Simulation summary

Crystal, Space group, measured, Functional, Result
Li2B2Se5, C2/c, volume 18.25 Å³/atom (diffraction), DFT (r2SCAN), volume 18.6 Å³/atom
Bi4Th3Sr, Cmmm, -, DFT (r2SCAN), shear modulus 32 GPa; Young's modulus 81 GPa
eta-Ni2Ti4O, -, -, "PBEsol+DMFT at 600 K with a fixed double counting, paramagnetic", "paramagnet's gap by DMFT 0.0 eV; mass enhancement by DMFT 1.36; electronic heat capacity coefficient γ by DMFT, per formula unit 39.7 mJ/(mol K²); instantaneous local moment by DMFT 1.644 μB; lasting local moment by DMFT 0.34 μB"
GaZn2CuTe4, I-42m, -, r2SCAN+rVV10, net magnetic moment 0.00 μB/atom